Computed values

Task: estimate the rVV10 result for SbNiSe3 [C2/m] (at 4.5 gigapascals).
Answer: mean atomic volume 22 Å3/atom

Q: What does vdW-DF-cx give for WMoN2 [Pmm2] (uniaxial [100] strain of +1.5%)?
A: The mean atomic volume is 10 Å3/atom.

Q: What does r²SCAN give for BaGe6N8 [Imm2]?
A: The mean atomic volume is 14 Å3/atom.

Task: estimate the PBE result for AuAg [Pm-3m].
Answer: mean atomic volume 18 Å3/atom

Task: estimate the MACE-MPA-0 (machine-learned potential) result for lead telluride (PbTe) [Fm-3m] (at 4 gigapascals).
Answer: mean atomic volume 32 Å3/atom
In experiments on PbTe (Fm-3m) at ambient pressure, the volume is 33.73 Å³/atom (diffraction).

Task: estimate the r²SCAN result for Ca2Sn2O5Te [I422] (at 2 GPa).
Answer: mean atomic volume 15 Å3/atom

Q: What does MACE-MPA-0 (machine-learned potential) give for Pb2NbSnO6 [P4/mmm]?
A: The mean atomic volume is 14 Å3/atom.

Task: estimate the LDA result for SnTe [R3m].
Answer: mean atomic volume 30 Å3/atom
Measurements on SnTe (Fm-3m) find a volume of 31.11 Å³/atom (diffraction).